[HSE06+D3(BJ)] BiSb3S2Se2Te2 (Cm, monoclinic) (remark: doubtful: the gap is so narrow that the bands may be crossed or inverted): computed Eg = 0.14 eV
[r²SCAN] Pt6Ag2Zn (Fmmm, orthorhombic), +2.4% biaxial strain in the (001) plane: mean density of states in a window of roughly ±0.2 eV centred on EF = 0.876 states/eV per atom, strain energy = 11.17 meV per atom, half-trace of the in-plane stress tensor (compression negative) = 4.439 GPa
[HSE06] 2H-silver aluminum oxide, -1.2% biaxial strain in the (11-20) plane: strong optical absorption onset E_onset at 10 μm⁻¹ = 4.135 eV, reflectance (589 nm) = 13.25 %, index of refraction at 589 nm = 2.145, extinction coefficient at 589 nm = 0.000, index of refraction at 193 nm = 1.755, extinction coefficient at 193 nm = 1.383
[PET-OMat-S (machine-learned potential)] CoNiCu3Al5 (Cm, monoclinic): formation energy from the elements = -0.34 eV atom⁻¹
[HSE06+D3] cinnabar-type mercury(II) oxide, +1.5% biaxial strain in the (10-10) plane: computed minimum direct band gap = 2.865 eV, strain energy = 0.856 meV per atom, half-trace of the in-plane stress tensor (compression negative) = 0.734 GPa
[QSGW] Xe (Im-3m): strong optical absorption onset E_onset at 10 μm⁻¹ = 10.73 eV, reflectance (589 nm) = 3.066 %, index of refraction at 589 nm = 1.425, extinction coefficient at 589 nm = 0.000, index of refraction at 193 nm = 1.504, extinction coefficient at 193 nm = 0.000 [experiment: Xe (solid, Fm-3m): refractive index 1.49 (at 488 nm, 60 K)]
[PBEsol] KCNO (Pbcm, orthorhombic): atomic volume = 16.0 Å³ per atom
[PET-OMat-S (machine-learned potential)] GdAu2Si2 (P4/nmm, tetragonal): atomic volume = 19.2 Å³ per atom [experiment: GdAu2Si2 (I4/mmm): volume 18.30 Å³/atom (diffraction)]
[PBEsol] CrCo2 (Cmcm, orthorhombic): mean density of states in a window of roughly ±0.2 eV centred on EF = 1.115 states/eV per atom, shear modulus (VRH average) = 156.3 GPa, Hill-averaged Young's modulus = 398.2 GPa, polycrystalline Poisson's ratio ν (Hill average) = 0.274, polycrystalline longitudinal sound velocity = 7.388 km s⁻¹, polycrystalline transverse sound velocity = 4.121 km s⁻¹
[r²SCAN] Zr2IrCo (R-3m, rhombohedral): a = 4.607 Å, length of lattice vector c = 11.30 Å, density = 10.40 g/cm3, average nearest-neighbour interatomic distance = 2.821 Å
[HSE06] Pd4Ag5 (Immm), on the lattice of Pd4Cu5: mean density of states in a window of roughly ±0.2 eV centred on EF = 0.203 states/eV per atom
[mBEEF] BaMn2NP (Cmcm, orthorhombic), at 10 GPa (remark: not the ground state; doubtful: the result may owe much to the strain of another method's geometry): total magnetic moment per atom = 0.83 μB per atom
[PBEsol] rhombohedral Lu6MoO12 (R-3), -1% uniaxial strain along [0001]: strain energy = 1.031 meV per atom, σ (uniaxial, tension positive) = -2.379 GPa
[PBEsol] aluminium titanate (Pnnm, orthorhombic): formation energy from the elements = -3.05 eV atom⁻¹ [experiment: Al2TiO5 (Cmcm): formation enthalpy -2625.5 kJ/mol (298 K)]
[TASK] CaPb2Te3 (Immm, orthorhombic), -1% uniaxial strain along [010]: computed Eg = 2.16 eV
[SevenNet-l3i5 (machine-learned potential)] In3Al2N4Sb (R3m, rhombohedral): C44 = 24.12 GPa, polycrystalline Poisson's ratio ν (Hill average) = 0.345, polycrystalline longitudinal sound velocity = 4.803 km s⁻¹, polycrystalline transverse sound velocity = 2.335 km s⁻¹, θD^el = 305.3 K